r²SCAN run on gupeiite (Fe3Si), ε_[111] = -1.5%, uniaxial (remark: doubtful) finished: volume = 11 Å3/atom; vs expt.: unstrained Fe3Si (Fm-3m): volume = 11.24 Å³/atom (diffraction)